DFT results

TiZrCa2O4S2 [I4mm]
functional: DFT-PBE
volume per atom: 16.9 Å³ per atom

tantalum titanium iridium oxide TaTi2IrO8 [Pmmm]
functional: SCAN
density of states N(E) averaged over approximately EF ± 0.4 eV: 0.235 states/eV per atom

strontium lutetium aluminum germanide SrLuAl4Ge4 [P2/m], +0.8% (001) biaxial strain
functional: DFT-PBE
volume per atom: 22.2 Å³ per atom

ordered Mg0.75Cd0.25O [Cm]
functional: DFT-r2SCAN
reciprocal of the direction-averaged inverse hole effective mass: 2.323 mₑ

CaF2 [Fm-3m], +3% uniaxial strain along [001]
functional: GW (G0W0 from PBE)
calculated Eg^dir: 10.79 eV
measured: unstrained CaF2 (Fm-3m): smallest direct gap = 12.1 eV (far-UV reflectance)

palladium chloride PdCl2 [C2/m]
functional: vdW-DF2
remark: doubtful: it relaxed to a cell whose proportions differ from the given one's by over 8%
calculated band gap: 0.29 eV

TiNiGe [Pnma]
functional: DFT-PBEsol
volume per atom: 13.5 Å³ per atom

calcium magnesium chloride CaMg2Cl6, two-dimensional crystal
functional: DFT-PBEsol
ionization potential (IP): 8.19 eV

H2Mg2SiO5 [Imm2], +2% (001) biaxial strain
functional: MACE-MPA-0+D3(BJ) (machine-learned potential)
volume per atom: 11.9 Å³ per atom

CuNiO4, sheet
functional: DFT-PBEsol
mean nearest-neighbour distance: 1.852 Å
thickness between the outermost atoms: 1.945 Å
cell parameter a: 2.804 Å
cell length b: 4.971 Å
average distance from the Cu site to its 6 nearest neighbors: 1.928 Å

Ga5AlP6 [Cm]
functional: revPBE
volume per atom: 21.6 Å³ per atom

ZrHf2S5Se [P3m1], -1.5% (0001) biaxial strain
functional: r2SCAN+D3(BJ)
effective mass of electrons: 0.62 mₑ

ordered CdS0.75Se0.25 [Amm2]
functional: Stillinger-Weber (force field)
volume per atom: 25.5 Å³ per atom

trigonal Te, -0.8% (0001) biaxial strain
functional: PBE+D3(BJ)
remark: without LO-TO splitting
highest phonon wavenumber at q = 0 (without LO–TO splitting): 127 cm-1
measured: unstrained Te (crystalline tellurium (helical chains), P3121): highest zone-centre phonon = 144 cm⁻¹ (Raman spectroscopy)

B2 AlRh, at 10 GPa
functional: PET-MAD-S 1.6 (machine-learned potential)
volume per atom: 12.6 Å³ per atom

indium gallium aluminum antimonide InGaAlSb3 [Cc]
functional: PBE+D3(BJ)
reciprocal of the direction-averaged inverse hole effective mass: 0.061 mₑ

L12 Ni3Ti
functional: DFT-PBEsol
volume per atom: 11.3 Å³ per atom
measured: Ni3Ti (P63/mmc): volume = 11.67 Å³/atom (diffraction)

rubidium manganese antimonide RbMnSb [P4/nmm]
functional: TASK
effective mass of electrons: 1.32 mₑ

NiAs-type CrAs
functional: DFT-PBEsol
volume per atom: 15.3 Å³ per atom
measured: CrAs (Pnma): volume = 15.57 Å³/atom (diffraction)

sodium oxide Na2O [Pn-3m]
functional: GW (G0W0 from PBE)
calculated Eg^dir: 1.213 eV

rhombohedral BaTiO3 [R3m]
functional: DFT-PBE
E_form: -3.07 eV per atom
measured: BaTiO3 (P4mm): formation enthalpy = -1659.8 kJ/mol (298 K)

wurtzite AlSb
functional: DFT-r2SCAN
energy difference ΔE with respect to the zincblende phase: 7.44 meV per atom

TiNbVN3 [Imm2]
functional: DFT-PBE
E_form: -1.24 eV per atom

strontium hafnium zirconium oxide Sr2HfZrO6 [P4/mmm]
functional: MACE-MPA-0 (machine-learned potential)
E_form: -3.44 eV per atom

ordered InP0.5Sb0.5 [P3m1]
functional: PET-OMat-S (machine-learned potential)
lowest ω_opt(Γ) (< 0 if imaginary): 36.63 cm-1

ordered AlP0.5As0.5 [R3m]
functional: DFT (LDA)
volume per atom: 21.1 Å³ per atom

B2 AlIr [Pm-3m]
functional: DFT-r2SCAN
remark: doubtful
density of states N(E) averaged over approximately EF ± 0.2 eV: 0.240 states/eV per atom

HfSiO4 [Cmmm], in the GeSiO4 lattice
functional: DFT-PBEsol
mean nearest-neighbour distance: 1.750 Å
average distance from the Hf site to its 6 nearest neighbors: 1.954 Å

Cu3SSe2 [P3m1]
functional: DFT-PBE
density of states N(E) averaged over approximately EF ± 0.4 eV: 0.353 states/eV per atom

SnGe4 [R3m]
functional: GFN1-xTB (tight binding)
lowest ω_opt(Γ) (< 0 if imaginary): 28.00 cm-1

BAs [P6_3/mmc], +1.5% [11-20] uniaxial strain
functional: DFT (LDA)
energy difference ΔE with respect to the unstrained lattice: 3.900 meV per atom
uniaxial normal stress (compression negative): 4.693 GPa

cristobalite-type BPO4 [I-4]
functional: DFT-PBEsol
K0: 57 GPa
measured: bulk modulus = 56 GPa (powder, high-pressure X-ray diffraction)